When a (102) slab of chalcopyrite copper aluminum disulfide is calculated with r2SCAN+rVV10, the surface energy is 0.9 J m-2.
When MgFeTi4O10 (space group Amm2) is calculated with HSE06 hybrid DFT, the calculated band gap Eg is 2.0 eV.
We ran r2SCAN meta-GGA on tetragonal MnIrO₄ (space group I4₁md, tetragonal) and found that its G is 112 GPa and its Young's modulus is 295 GPa.
When hexagonal CaRu₃B₂ (space group P6/mmm, hexagonal) is calculated with r2SCAN meta-GGA, the cell volume per atom is 13 A^3/atom.
We ran r2SCAN meta-GGA on Co3CuN (space group Pm-3m) and found that its largest site-resolved magnetic moment is 1.57 μB, its magnetisation μ0M is 1.11 T, its magnitude of the spin polarisation P at the Fermi energy is 50 % and its ferromagnetic stabilization energy relative to the lowest competing magnetic order is 78 meV per magnetic atom.
When a (0001) slab of hexagonal MnAl₂Si (space group P6₃/mmc, hexagonal) is calculated with r2SCAN meta-GGA, the surface energy is 1.6 J m-2.
When orthorhombic KZrS₂F (space group Pnma, orthorhombic) is calculated with r2SCAN+rVV10, the E_f is -2.2 eV atom⁻¹.
We ran r2SCAN+rVV10 on CuTaF6 (space group P42/mcm) and found that its bulk elastic modulus is 62 GPa.
When zinc-blende aluminum phosphide is calculated with diffusion Monte Carlo on cohesion (with LDA's fixed nodes, against r2SCAN), the cohesive energy correction ΔE_coh from diffusion quantum Monte Carlo is -0.04 eV atom⁻¹.
When a (001) slab of tetragonal Ru₃PdGa₄ (space group P4/mmm, tetragonal) is calculated with r2SCAN meta-GGA, the surface energy is 1.6 J m-2.
We ran r2SCAN+rVV10 on a (011) slab of wülfingite (zinc hydroxide) and found that its surface energy is 0.7 J m-2.
In experiments on CrSb2 (Pnnm), the volume is 22.59 Å³/atom (diffraction). When orthorhombic chromium diantimonide (space group Pnnm, orthorhombic) is calculated with r2SCAN meta-GGA, the cell volume per atom is 23 A^3/atom.